Simulation summary

Ti4Cd4B7 (space group P-3m1) / DFT (r2SCAN) / ⟨γ⟩_Wulff 0.64 J/m2 / percentage area of the main crystallographic form in the equilibrium habit 81 % / flatness of the crystal's equilibrium form 8.76 / elongation ratio of the Wulff shape 1 / sphericity Ψ of the equilibrium particle shape 0.48
CuGaCl4 (space group I-4) / DFT (r2SCAN) / net spin moment 0.00 Bohr magnetons per atom
VSeS (space group Imma) / DFT-PBEsol / shear modulus 39 GPa / E 99 GPa
Hg3As4O12I2 (space group C2/m) / hybrid DFT (HSE06) / computed band gap Eg 1.78 eV
ZnBePN3 (space group Cc) / DFT (r2SCAN) / formation energy per atom -0.84 eV per atom
monocalcium aluminate (space group Fd-3m), (100) surface plane / DFT (r2SCAN) / IP 5.41 eV
Heusler Co2MnSb (space group Fm-3m), (210) surface / DFT (r2SCAN) / E_surf 1.81 J/m2
Al5C3N (space group P63/mmc) / HSE06 with spin-orbit coupling / difference between the direct and fundamental band gaps (HSE06+SOC) 0.77 eV / SOC-induced band gap narrowing (HSE06) 0.00 eV
PdGe2 (space group Cmce) / DFT (r2SCAN) / net spin moment 0.00 Bohr magnetons per atom
YbGa3 (space group P63/mmc) / DFT (r2SCAN) / ρ_calc 8.38 g cm⁻³ / decomposition energy (negative if stable) 30 meV per atom / cohesive energy (E_coh) 3.12 eV per atom / Fermi-level density of states 0.72 per eV per atom
BaCu2O4 (space group P4/mnc) / r2SCAN+rVV10 / formation energy per atom -1.42 eV per atom
Cu3ZnAl2 (space group P-3m1), (11-20) surface plane, slab: large / BEEF-vdW, on RPBE's structures / BEEF-vdW hydrogen adsorption energy E_ads 0.30 eV / CO adsorption energy (BEEF-vdW) -0.23 eV / BEEF-vdW adsorption energy difference E_ads(H) − E_ads(CO) 0.54 eV
Ba8ZnB6N12 (space group Fd-3m) / PBEsol ΔSCF, scaled to measurement (remark: in a strongly distorted host) / estimated lowest 4f→5d absorption energy of Ce³⁺ 2.60 eV
Zr16Ge16Sb5As2Te9 (space group P2) / DFT (r2SCAN) / V/N 21.3 A^3/atom
ScB3C3 (space group Pmm2) / DFT (r2SCAN) / net spin moment 0.00 Bohr magnetons per atom
ThZrBi (space group I4/mmm) / r2SCAN+rVV10 / bulk modulus B 94 GPa
Be4PaN4 (space group I41/amd) / hybrid DFT (HSE06) / computed minimum direct band gap 0.57 eV
Na2CdTe2 (space group Cmc21) / hybrid DFT (HSE06) / computed minimum direct band gap 1.97 eV
Ac3BSe6 (space group Cmc21) / DFT (r2SCAN) / computed band gap Eg 2.05 eV
ZnGa6ON6 (space group P63), (12-30) surface plane / DFT (r2SCAN) / E_surf 1.72 J/m2
MnCoPtSn (space group F-43m) / DFT (r2SCAN) / bulk modulus B 163 GPa
Ra5Hg3Sb (space group Cmmm) / r2SCAN+D4 / energy barrier for interlayer sliding 6.28 meV/Å^2 / interlayer slip barrier (harder-to-shear interface if there are two) 6.28 meV/Å^2
Nb3GaAl8 (space group Immm) / DFT-PBEsol / shear modulus 109 GPa / E 258 GPa
MgAl2SiP4 (space group Pmn21) / hybrid DFT (HSE06) / computed band gap Eg 2.43 eV
α-diniobium carbide (space group Pnma) / DFT (r2SCAN) / shear modulus 127 GPa / E 323 GPa
yttrium monoiodide (space group P4/nmm) / r2SCAN+rVV10 / ρ_calc 5.31 g cm⁻³ / cohesive energy (E_coh) 3.96 eV per atom
KTi5O4Te2 (space group P4/mmm) / DFT-PBEsol / formation energy per atom -2.08 eV per atom
LiCu2PSe4 (space group I-4), (211) surface plane / r2SCAN+rVV10 (remark: may be polar) / E_surf 0.53 J/m2
Li3DyAs2 (space group P-3m1) / DFT (r2SCAN) (remark: another defect is cheaper) / minimum site-exchange energy of two unlike atoms 2.20 eV
zinc-blende ruthenium carbide, face: (1 1 0) / r2SCAN+rVV10 / surface energy of the most stable (110) termination 2.69 J/m2 / work function of the most stable (110) termination 4.69 eV
SrScGaGeO6 (space group P21/c) / DFT (r2SCAN) / shear modulus 60 GPa / E 153 GPa
Be3SiPS2Br3 (space group I212121) / r2SCAN+rVV10 / shear modulus 34 GPa / E 81 GPa